PBEsol predicts that YAlO3 [Pmc21] has an incompressibility of 139 GPa. In the lab, YAlO3 (Pnma) shows a bulk modulus of 192 GPa (isothermal equation of state from diffraction to 8.8 GPa).

LAK predicts that a N-on-O substitution (6-fold site) in antiferrodistortive STO (with 4.17% nitrogen) has a theoretical largest energy gap near the Fermi level of 1.781 eV and a theoretical gap between the highest occupied and lowest unoccupied levels of 0.000 eV. Measurements on undoped SrTiO3 (I4/mcm) find a band gap of 3.2 eV (single crystal, 4.2 K, spectroscopic ellipsometry).